## TlAgSe [P4/nmm]
HSE06 results
computed band gap: 1.03 eV

## TiNi4Pt [F-43m]
SCAN+rVV10 results
computed band gap: 0.00 eV

## cesium hexafluoroaurate [R3̄m], ε_biax = +1% in the (0001) plane
HSE06 results
computed band gap: 4.77 eV

## WRu₂Zn [P4/mmm]
r2SCAN+D3(BJ)-ATM+SOC results
volume: 14.0 Å³ per atom

## Ti₃Zn₂Ga [P4/mmm]
vdW-DF3-opt2 results
computed band gap: 0.00 eV

## TiTa₇ [P4/mmm]
LDA results
density of states within about 0.2 eV of the Fermi level: 1.577 states/eV per atom

## rock-salt magnesium sulphide [Fm3̄m]
r²SCAN results
transverse speed of sound in a polycrystal: 4.663 km/s
elastic Debye temperature: 590.7 K

## In₄GaNAs₄ [I4̄]
PET-OMAD-S (machine-learned potential) results
volume: 24.1 Å³ per atom

## VPd₇ [I4/mmm], +2% uniaxial deformation along [110]
MEAM (force field) results
energy relative to the unstrained cell: 2.601 meV/atom
uniaxial stress, positive in tension: 2.691 GPa

## BaTiP₂S₈ [P3̄], ε_biax = +3% in the (0001) plane
GGA-PBEsol results
remark: doubtful
mean electronic relative permittivity: 11.06
long-wavelength refractive index (mean over directions): 3.326

## MgHf₃O₄ [Pm3̄m]
r²SCAN results
lowest optical phonon at the zone centre (negative if imaginary): -442.4 cm⁻¹

## Zr₃Nb₅Pd₂ [Amm2]
GGA-PBEsol results
density: 8.759 g/cm³
mean distance to the nearest neighbour: 2.770 Å
lattice constant a: 3.466 Å
lattice constant b: 4.636 Å
lattice constant c: 22.44 Å
mean distance from Nb to its 14 nearest neighbours: 3.066 Å

## Rh₂Cu₃ [R3̄m], (0001) in-plane biaxial strain of +1.5%, no out-of-plane cell relaxation
r²SCAN results
lowest optical phonon at the zone centre (negative if imaginary): 68.81 cm⁻¹

## chalcopyrite copper gallium disulfide [I4̄2d]
r2SCAN+rVV10+SOC results
volume: 18.4 Å³ per atom
measured: volume 18.75 Å³/atom (diffraction)

## CaAu4ZnIn [I-4m2]
GGA-PBEsol results
energy of formation: -0.45 eV per atom

## ordered Hf₀.₇₅Zr₀.₂₅O₂ [P1]
GGA-PBEsol results
mean electron mass: 1.84 electron masses

## TiOsIrAl [F4̄3m]
r²SCAN results
energy of formation: -1.00 eV per atom

## LuPdSn [P6̄2m]
HSE06 results
computed band gap: 0.00 eV

## Pt3IrSi2 [P-4m2]
r²SCAN results
bulk modulus: 245 GPa

## CdHfN₂ [R3̄m]
GGA-PBEsol results
remark: doubtful
hole mass (harmonic mean over directions): 0.588 m_e

## Sr2Mg2SiGe [P4mm]
PET-OMAD-S (machine-learned potential) results
bulk modulus: 41 GPa

## Ga₆N₂P₂SbAs [P1]
r²SCAN results
lowest optical phonon at the zone centre (negative if imaginary): 74.96 cm⁻¹

## Sc2GaAl [Fm-3m]
MACE-MPA-0 (machine-learned potential) results
shear modulus (Hill average): 37.32 GPa
Young's modulus (Hill average): 96.73 GPa
elastic constant C11: 101.1 GPa
elastic constant C12: 67.87 GPa
elastic constant C44: 63.61 GPa
Poisson's ratio (Hill average): 0.296

## RbNaH₂I₄ [I222]
HSE06 results
volume: 37.6 Å³ per atom

## Co2Al3 [P-3m1]
GGA-PBEsol results
volume: 13.3 Å³ per atom

## IrRhHgGa [F-43m]
HSE06 results
lowest optical phonon at the zone centre (negative if imaginary): 132.7 cm⁻¹

## cubic Pt₃Al, ε_biax = -1.2% in the (001) plane
MEAM (force field) results
lowest optical phonon at the zone centre (negative if imaginary): 126.1 cm⁻¹

## CaGe₂Zn₂ [I4/mmm], in the unit cell of CaCu₂Zn₂
GGA-PBEsol results
resistivity times mean free path, ρλ (along c): 10.88 10⁻¹⁶ Ω m²

## TiMo₂Sb [Ama2]
GGA-PBEsol results
computed band gap: 0.00 eV

## MgInZr₈Au₂ [I4/mmm]
HSE06 results
computed band gap: 0.00 eV

## NbRuSi [P6̄m2], (101̄0) in-plane biaxial strain of +3%, no out-of-plane cell relaxation
r²SCAN results
density of states within about 0.2 eV of the Fermi level: 0.547 states/eV per atom
mean Fermi velocity: 5.155 10⁵ m/s
energy relative to the unstrained cell: 39.61 meV/atom
mean in-plane stress, positive in tension: 13.26 GPa

## Ba2Ag5LaSe5S [Cm]
r2SCAN50 results
computed smallest direct gap: 4.633 eV